formula	space group	case	expt.	theory	remark	result
Pt2GeSi	P2_1/c	(001) slab, 3.7 Å film	-	r²SCAN+rVV10	doubtful: it includes the strain energy of another functional's geometry	surface energy 1.2 J/m²
CoNiSi4	P4/mmm	(101) slab, 12.3 Å film	-	GGA-PBEsol	-	surface energy 1.6 J/m²
monoclinic Ba2BiTaO6	-	(010) slab, 6.1 Å film	-	GGA-PBE	-	surface energy 0.5 J/m²
Sn2Sb2Te5	Cm	(010) slab, 6.2 Å film	-	HSEsol	-	ionization potential 4.6 eV
tantalum disulfide (TaS2)	R-3m	2D slab, 2 layers	TaS2 (P63/mmc): work function 5.6 eV	r²SCAN+rVV10	-	work function 5.2 eV
AlIn3N4	Pm-3m	-	-	GGA-PBE	-	calculated band gap 0.7 eV
MoReS4	Pmma	2D slab, 2 layers	-	optB88-vdW	-	cleavage energy 0.5 J/m²
Ge5C	I-4m2	point defect Al_C, 1 in 5	-	GGA-PBEsol	-	substitution energy -2.9 eV
Nb6AlGa	Pm-3	neutral Al vacancy, 32-atom cell	-	r²SCAN+rVV10+SOC	-	density of states within about 0.4 eV of the Fermi level 1.198 states/eV per atom
wurtzite cadmium sulfide	-	-	a = 4.137, c = 6.716 Å (300 K)	GGA-PBEsol	-	lattice constant a 4.124 Å; lattice constant c 6.709 Å
K2CdSe2O6	R-3m	point defect Al_Se, 1 in 8	-	r²SCAN	-	net spin moment of the cell 1 μB; largest spin moment on one atom 0.274 μB
In3GaSe4	Pm	-	-	PBE+D3(BJ)	-	volume 28 Å³ per atom
InAlO3	C2/m	-	-	MS2	doubtful: it includes the strain energy of another functional's geometry	energy of formation -2.4 eV per atom
Li2Ga2Se3S	Cm	(010) slab, 9.8 Å film	-	GGA-PBEsol	-	mean distance to the nearest neighbour 2.354 Å; distance between the film's outermost nuclei 9.107 Å; shortest distance between two atoms 2.260 Å
Cu2NiSn	Ama2	-	-	GGA-PBE	-	lattice constant a 4.321 Å; lattice constant b 9.433 Å; lattice constant c 5.499 Å; density 9.024 g/cm³; mean distance to the nearest neighbour 2.588 Å; shortest distance between two atoms 2.536 Å
In4GaSb2As3	Cm	-	-	PBEsol+D3(BJ)	-	energy of mixing from In4GaSb5 and In4GaAs5 in the Imm2 structure 7.726 meV/atom